DFT results

When corundum-type vanadium sesquioxide (R-3c) (under uniaxial strain of +0.8% in the [0001] direction) is calculated with r²SCAN, the average volume per atom is 10 Å³ per atom. Experiment gives unstrained V2O3 (R-3c) a volume of 9.86 Å³/atom (diffraction).
When Li4OBr2 (I4/mmm) (under uniaxial strain of +1.5% in the [110] direction) is calculated with PET-MAD-S 1.6 (machine-learned potential) (remark: without LO-TO splitting), the ω_max(Γ) is 538 cm-1.
We ran SevenNet-l3i5 (machine-learned potential) on CsAgO2 (C2/c) and found that its Hill-averaged shear modulus GH is 8.74 GPa, its Hill-averaged Young's modulus is 23.40 GPa, its Poisson's ratio (Voigt–Reuss–Hill average) is 0.338, its vL (polycrystal) is 2.845 km/s, its polycrystalline shear wave velocity is 1.406 km/s and its Debye temperature derived from elastic moduli is 159.4 K.
When monoclinic Cu2SiS3 is calculated with HSE, the a is 6.350 Å, the lattice constant b is 11.23 Å, the cell parameter along the c axis is 6.300 Å, the crystallographic density Dx is 3.904 g/cm^3, the average nearest-neighbor distance is 2.178 Å and the lattice angle β of the conventional cell is 107.8 °. In experiments on it, a = 5.29, c = 10.156 Å (low-temperature form, 298 K, on the paper's own axes) and the density is 3.63 g/cm³ (low-temperature).